First-principles data

MgRuIn (No. 47) | HSE06 hybrid DFT | theoretical band gap 0.00 eV
SnSe₂ (tin(IV) selenide) (No. 122) | DFT (PBEsol) (remark: doubtful: it relaxed to a cell whose proportions differ from the given one's by over 8%) | theoretical band gap 0.99 eV [experiment: SnSe2 (phase not stated): band gap = 1.0 eV (single crystal, indirect, forbidden transitions, optical absorption)]
MgCd₃Zn₂Se₆ (No. 156) | HSE06 hybrid DFT | theoretical band gap 1.86 eV
KRb3Pt2H4 (P-4m2), -1.6% uniaxial strain along [100] | DFT (PBEsol) | theoretical band gap 1.79 eV
FeCo (Amm2) | TASK | theoretical band gap 0.00 eV [experiment: FeCo (phase not stated): band gap = 0 eV (metallic, no gap)]
CdAlSbSe (No. 160), -2.4% biaxial strain in the (0001) plane | r2SCAN meta-GGA | theoretical band gap 0.80 eV
PtAl₃ (No. 164), on the lattice of CuAl3 | M06-SX | theoretical band gap 0.00 eV
wurtzite SiGe (P63mc), -2.4% biaxial strain in the (0001) plane | HSE06 hybrid DFT | theoretical band gap 0.89 eV [experiment: Si0.5Ge0.5 (alloy, amorphous): optical gap = 1.43 eV (film, hydrogenated a-Si,Ge:H, about 50 at.% Ge, magnetron sputtered, Tauc plot)]
ordered Ti₀.₅Hf₀.₅Si (No. 26) | DFT (PBEsol) | theoretical band gap 0.00 eV
Ta₅Co (No. 12) | HISS | theoretical band gap 0.00 eV
ordered Ga₀.₂₅Al₀.₇₅N (No. 115), -3.6% biaxial strain in the (001) plane | sX-LDA | theoretical band gap 3.98 eV [experiment: Ga0.25Al0.75N (alloy, P63mc): band gap = 5.2 eV (film, doped, 295 K, photoluminescence)]
Rh₂Al₃ (No. 139) | HISS | theoretical band gap 0.00 eV
Ba₂Br₅ (No. 72) | r2SCAN meta-GGA | theoretical band gap 0.00 eV
Cu2HgSiSTe3 (Cm) | TASK | theoretical band gap 0.45 eV
InSbTe₂ (No. 123) | r2SCAN meta-GGA | theoretical band gap 0.00 eV
Cl₃F (No. 36) | PBEsol+D3 | theoretical band gap 1.68 eV
HfZrO4 (Cmmm) | PBE0 | theoretical band gap 6.03 eV
In2Al3GaAs4Sb2 (Cm) | HSE06 hybrid DFT | theoretical band gap 0.53 eV
Ca2PF (Pmmn), +2% biaxial strain in the (001) plane | evGW0@r²SCAN | theoretical band gap 2.76 eV
NaLiTlSb (No. 160) | AM05 (remark: doubtful: it relaxed to a cell whose proportions differ from the given one's by over 8%) | theoretical band gap 0.00 eV
GaBP₂ (No. 156), +2% uniaxial strain along [1-100], other dimensions held | DFT-LDA | theoretical band gap 0.28 eV
W₇Ir (No. 200) | optB88-vdW | theoretical band gap 0.00 eV
Ga₂BP₃ (No. 156), -2.25% biaxial strain in the (0001) plane | HSE06 hybrid DFT | theoretical band gap 1.32 eV
LiZnAsO₄ (No. 82), on the lattice of LiZnPO4 | r²SCANh | theoretical band gap 4.91 eV